Simulation summary

- YRhH3 [Pm-3m]: PBE V/N 9.8 Å^3/atom
- BaTaNbO6 [Pmc21]: r²SCAN V/N 13.9 Å^3/atom
- LaMg2Sn2 [I4/mmm]: r²SCAN V/N 26.8 Å^3/atom
- NaYb3N [P63/mmc]: r2SCAN+rVV10 V/N 27.0 Å^3/atom
- BaLa2Te4 [P2/m, #10]: r2SCAN+rVV10 V/N 42.7 Å^3/atom
- Lu3Ni4Ir2B3 [C2, #5]: r²SCAN V/N 13.6 Å^3/atom
- rutile-type nickel fluoride: r2SCAN+U V/N 11.1 Å^3/atom; vs experiment: volume = 11.11 Å³/atom (diffraction)
- Rb2TaNbN4 [I-4, #82]: r2SCAN+rVV10 V/N 19.3 Å^3/atom
- KNb2B2O2 [R-3m]: r²SCAN V/N 11.3 Å^3/atom
- Ge2Br [P-3m1, #164]: vdW-DF-cx V/N 27.6 Å^3/atom
- Ba4PdTe3 [Im-3m, #229]: r2SCAN+rVV10 V/N 35.4 Å^3/atom
- TiOsIrGa [F-43m, #216]: r²SCAN V/N 14.1 Å^3/atom